Calculations on Sr<sub>3</sub>As<sub>2</sub> (space group Immm) with HISS+SOC yield a theoretical band gap of 0.86 eV. Calculations on a (110)-oriented MgTiZn<sub>2</sub> surface (space group Fm-3m) (6.7 Å film) with r2SCAN+D3(BJ) yield a theoretical band gap of 0.00 eV. With evGW0@r2SCAN, we obtain for NaGaSe2 (space group I-42d) a theoretical band gap of 3.47 eV. With HSE06, we obtain for a (101)-oriented MgZr surface (space group P4/nmm) (8.7 Å film) a theoretical band gap of 0.00 eV. With evGW0@r2SCAN, we obtain for ilmenite-type MgGeO<sub>3</sub> (space group R-3) a theoretical band gap of 7.14 eV. Experimentally, MgGeO3 (Pbca) has an optical gap of 5.68 eV (polycrystal, 295 K, diffuse reflectance). With HISS, we obtain for the (101) surface of Ti2Ge (space group I4/mcm) (7.8 Å film) a theoretical band gap of 0.00 eV. Calculations on a sheet of NiS2 (space group P21/c) (1 layer) with HISS yield a theoretical band gap of 3.17 eV. Measurements on bulk NiS2 (vaesite, Pa-3) find a band gap of 0.27 eV (300 K, approximate value). With HSE06, we obtain for the (110) surface of TaRuO4 (space group I41md) (9.6 Å film) a theoretical band gap of 1.13 eV.